SCAN run on orthorhombic Ca3SnSe4 (space group Pmmm) finished: theoretical smallest direct gap = 1.567 eV
revPBE run on tetragonal potassium tetrafluorogallate (space group I-4m2) finished: hole mass (harmonic mean over directions) = 4.475 m_e
PBEsol run on CaZn2P2 (space group P-3m1), +2% biaxial strain in the (0001) plane, other dimensions held (remark: doubtful) finished: static dielectric constant = 20.3
PET-MAD-S 1.6 (machine-learned potential) run on rhombohedral Hf5CN4 (space group R-3m), uniaxial [1-100] strain of -1.5% finished: volume = 11.7 Å³/atom
PBEsol run on monoclinic ZrVTi2Ge2Si6 (space group C2) finished: theoretical band gap = 0.00 eV
PBEsol run on trigonal ordered In0.5Al0.5Sb (space group P3m1) finished: density = 5.070 g/cm³, mean distance to the nearest neighbour = 2.702 Å, lattice constant a = 4.455 Å, lattice constant c = 7.342 Å, mean distance from the Al site to its 4 nearest neighbours = 2.693 Å
PBE run on tetragonal HfMo2Si2 (space group I4/mmm), in the HfNi2Si2 lattice finished: resistivity times mean free path, ρλ (along c) = 9.527 10⁻¹⁶ Ω m²
GFN1-xTB (tight binding) run on orthorhombic ordered Sn0.2Si0.3Ge0.5 (space group Imm2), -2% isotropic strain within the (001) plane finished: energy relative to the unstrained cell = 6.324 meV/atom, mean in-plane stress, positive in tension = -2.069 GPa
SevenNet-0 (machine-learned potential) run on rhombohedral Mn2PI (space group R-3m) (remark: not the ground state; doubtful: it relaxed to a cell whose proportions differ from the given one's by over 8%) finished: formation energy = -0.11 eV/atom
PET-MAD-S 1.6 (machine-learned potential) run on Sr6CN2S (space group P4/mmm) (remark: without LO-TO splitting) finished: highest zone-center phonon frequency = 482 cm-1
LDA run on InSbSe3 (space group R3m), -1.5% biaxial strain in the (0001) plane (remark: doubtful: the gap is so narrow that the bands may be inverted) finished: hole mass (harmonic mean over directions) = 0.297 m_e
r²SCAN run on monoclinic Na4NiO3 (space group Cc) finished: net magnetic moment = 0.25 μB/atom
r²SCAN run on rhombohedral Ta6NbC7 (space group R-3m), pressure: 9 GPa finished: change in volume = -2.523 %
PET-OMat-S (machine-learned potential) run on cubic EuAg3 (space group Fm-3m) finished: volume = 22.7 Å³/atom
PBE run on monoclinic HfNbSi2O8 (space group P2), uniaxial [100] strain of -2.4% (remark: doubtful: the average over energy may be far from the value at the Fermi level itself, and can even change the other way) finished: density of states within about 0.4 eV of the Fermi level = 0.308 states/eV per atom
PBE run on rocksalt strontium telluride (space group Fm-3m) finished: density = 4.701 g/cm³, mean distance to the nearest neighbour = 3.362 Å, lattice constant a = 6.725 Å, mean distance from the Te site to its 6 nearest neighbours = 3.362 Å; vs measured: density = 4.83 g/cm³ (rock-salt), a = 6.66 Å (NaCl type, 298 K)
rev-vdW-DF2 run on PtOTe (space group P3m1) finished: lattice constant a = 3.663 Å, lattice constant c = 4.265 Å, density = 11.35 g/cm³, mean distance to the nearest neighbour = 2.427 Å
r²SCAN run on indium nitride finished: bulk modulus = 140 GPa; vs measured: bulk modulus = 125.5 GPa (wurtzite, X-ray diffraction)
CHGNet 0.3.0 (machine-learned potential) run on monoclinic ordered Ge0.5Si2.5N4 (space group Pm), +1.6% [100] uniaxial strain, lateral dimensions fixed finished: energy relative to the unstrained cell = 2.405 meV/atom, uniaxial stress, positive in tension = 4.364 GPa
r²SCAN run on trigonal Li4Cr5O12 (space group P-3) finished: largest spin moment on one atom = 2.330 μB
CHGNet 0.3.0 (machine-learned potential) run on B2 YZn finished: shear modulus (Hill average) = 10.21 GPa, Young's modulus (Hill average) = 28.81 GPa, elastic constant C11 = 65.29 GPa, elastic constant C12 = 48.48 GPa, elastic constant C44 = 11.63 GPa, Poisson's ratio (Hill average) = 0.411; vs measured: C11 = 99.7 GPa (single crystal, single-crystal measurement), C12 = 46.5 GPa (single crystal, single-crystal measurement), C44 = 47.3 GPa (single crystal, single-crystal measurement)
rev-vdW-DF2 run on monoclinic ordered Hf0.5Ti0.5O2 (space group C2/m), +1.6% equibiaxial strain in (001), other strain components zero (remark: doubtful) finished: hole mass (harmonic mean over directions) = 2.030 m_e
HSE03 run on SnYSbTe4, sheet (remark: doubtful) finished: ionization energy = 6.10 eV
RPBE run on trigonal Pt2O (space group P-3m1) finished: volume = 14.0 Å³/atom